Computed values

Formula, Symmetry, Case, Functional, Result, experimental value
WAlO4, Cmmm, -, PBEsol, average volume per atom 10 Å^3/atom, WAlO4 (C2/m): volume 9.78 Å³/atom (diffraction)
Mg4Pb2Se5S, C2/m, -, r2SCAN, directionally averaged hole effective mass (harmonic mean) 0.367 m₀; highest Γ-point phonon frequency of the simulation cell 307.6 cm⁻¹; ΔH_mix relative to Mg2PbS3 (P-3m1) and Mg2PbSe3 (P-3m1) 3.196 meV atom⁻¹, -
Ba2SrNSb, P4/mmm, -, PBEsol, lowest zone-center optical phonon frequency (negative if imaginary) -70.55 cm⁻¹, -
LaGeTaO6, P-31c, -, r2SCAN, average volume per atom 13 Å^3/atom, -
Pd2Si, Immm, -, PBEsol, resistivity ρ at 300 K 8 uOhm cm, Pd2Si (P-62m): resistivity 30 μΩ cm
TiGeO4, P-421m, -, r2SCAN, computed band gap 2.0 eV, -
TiSi3C4, P3m1, uniaxial strain ε = +1.6% along [1-100], M08-HX, computed band gap 3.7 eV, -
CuAl2SbSe2, I-4m2, at the lattice parameters of CuAl2AsSe2, r2SCAN, computed band gap 0.7 eV, -